Calculated properties

Formula & Space group & Case & Theory & Remark & Result & experiment \\
\hline
PbCu$_{2}$TeSe$_{2}$ & No. 44 & (101) surface & RPBE & - & O adsorption energy (RPBE) 1.34 eV; DFT-RPBE CO adsorption energy -0.43 eV; energy of adsorption of O minus that of CO using the Hammer–Hansen–Nørskov revised PBE (RPBE) functional 1.77 eV & - \\
Mg-In compound Mg$_{7}$In$_{2}$ & No. 12 & (11$\bar{3}$) surface & RPBE & on (11−3), next to Mg & RPBE energy of H$_{2}$O fragments coadsorbed on neighboring sites -1.17 eV & - \\
lanthanum gallium selenide (LaGaSe$_{2}$) & No. 6 & - & r2SCAN meta-GGA & - & optical dielectric constant calculated with r2SCAN 11.68 & - \\
Tl$_{2}$CdGeTe$_{4}$ & No. 121 & - & HSE06 hybrid DFT & - & average volume per atom 33 Å3/atom & volume = 31.08 Å³/atom (175 K, diffraction) \\